First-principles data

* HfZr3O8 (space group Pmmm), at 6 GPa: optB88-vdW theoretical lowest direct bandgap 3.335 eV
* cubic perovskite potassium germanium iodide: HSE06@PBE theoretical lowest direct bandgap 0.692 eV
* TlLuS2 (space group R-3m), +2% uniaxial strain along [0001]: GGA-PBEsol theoretical lowest direct bandgap 2.353 eV
* greenockite (cadmium sulfide): PBE+rVV10L theoretical lowest direct bandgap 1.073 eV [observed: band gap 2.5 eV (wurtzite, bulk)]
* GeSi₅N₈ (space group I4̄, tetragonal), (110) biaxial strain, ε = +2%: GGA-PBE theoretical lowest direct bandgap 3.318 eV
* Al₂GaN₃ (space group P3m1, trigonal): HSE theoretical lowest direct bandgap 4.449 eV [observed: Al2GaN3 (alloy, P63mc): band gap 4.87 eV (film, optical transmittance and reflectance)]
* MgZn₃O₄ (space group P3m1, trigonal): WC theoretical lowest direct bandgap 1.107 eV [observed: Mg0.25Zn0.75O (alloy, wurtzite, P63mc): band gap 3.8 eV (film, 300 K, optical absorption)]
* WMoS4 (space group P-6m2), at 6 GPa: LDA theoretical lowest direct bandgap 1.669 eV [observed: Mo0.5W0.5S2 (alloy, 2H, P63/mmc) at ambient pressure: smallest direct gap 1.94 eV (80 K, reflectance spectroscopy)]
* Pb₂TiHfO₆ (space group P4/mmm, tetragonal): HSE theoretical lowest direct bandgap 3.599 eV
* Al₄TeSe₂S (space group P3m1, trigonal), lattice fixed to that of Ga₄TeSe₂S: PBE+D3 theoretical lowest direct bandgap 1.327 eV
* GeBi₂Sb₂Se₇ (space group P3̄m1, trigonal): HSE06@PBE (remark: doubtful: the step to a band edge, which was taken from another method's bands, may not hold here) theoretical lowest direct bandgap 0.271 eV
* HfTiO4 (space group P4/mmm): GW (G0W0 from PBE) theoretical lowest direct bandgap 2.748 eV
* Cs₂Al₂SO₃ (space group R3̄m, rhombohedral), (0001) in-plane biaxial strain of +1.5%, no out-of-plane cell relaxation: GGA-PBE theoretical lowest direct bandgap 3.281 eV
* Cs₂Ge₂Br₃I₃ (space group Cm, monoclinic): GLLB-SC theoretical lowest direct bandgap 0.924 eV
* zinc silicon nitride (space group P3m1, trigonal): GGA-PBEsol theoretical lowest direct bandgap 0.718 eV
* SrSn₆N₈ (space group Imm2, orthorhombic): GLLB-SC theoretical lowest direct bandgap 3.168 eV